DFT results

| formula | symmetry | system | method | remark | highest zone-center phonon frequency [cm-1] | measured |
|---|---|---|---|---|---|---|
| GeSi$_7$ | Cm, monoclinic | - | GFN1-xTB (tight binding) | without LO-TO splitting | 442 | - |
| MoN$_2$W | P-3m1, trigonal | - | PET-OMat-S (machine-learned potential) | without LO-TO splitting | 571 | - |
| MoN$_2$Ti | P-6m2, hexagonal | - | r²SCAN | without LO-TO splitting | 652 | - |
| TlGaTe2 | I4/mcm | -3% uniaxial strain along [001] | GGA-PBEsol | without LO-TO splitting | 225 | - |
| Mg2BiNbN4 | I-4m2 | - | PET-OMat-S (machine-learned potential) | without LO-TO splitting | 460 | - |
| Mg$_2$Pb$_2$Se$_3$Te | R3m, rhombohedral | - | PET-OMat-S (machine-learned potential) | without LO-TO splitting | 274 | - |
| hexagonal diamond Si | P63/mmc | +2.4% uniaxial strain along [0001], other dimensions held | LDA | without LO-TO splitting | 500 | unstrained Si (4-layer polytype, P63/mmc): highest zone-centre phonon = 516 cm⁻¹ (powder, Raman at room temperature) |
| FeCoF4 | Cmmm | -0.8% uniaxial strain along [010] | GGA-PBE | doubtful; without LO-TO splitting | 441 | - |
| GeSiO4 | C2221 | +1% biaxial strain in the (010) plane | MACE-MPA-0 (machine-learned potential) | without LO-TO splitting | 1067 | - |
| Au$_2$Sr | P6/mmm, hexagonal | ε$_{biax}$ = -1% in the (0001) plane | PET-OMAD-S (machine-learned potential) | without LO-TO splitting | 139 | - |
| BiO$_6$Sr$_2$Ta | I4/m, tetragonal | - | LDA | without LO-TO splitting | 794 | - |
| Ge$_2$Si | Fm-3m, cubic | - | GGA-PBE | without LO-TO splitting | 215 | - |
| Al$_2$NP | P3m1, trigonal | - | GGA-PBEsol | without LO-TO splitting | 641 | - |
| AsBInSb | R3m, rhombohedral | - | MACE-MPA-0 (machine-learned potential) | without LO-TO splitting | 466 | - |
| rocksalt lanthanum monoantimonide | - | ε$_{biax}$ = -1% in the (001) plane | PET-OMat-S (machine-learned potential) | without LO-TO splitting | 117 | - |
| CSi$_3$ | P-4m2, tetragonal | - | GGA-PBE | without LO-TO splitting | 613 | - |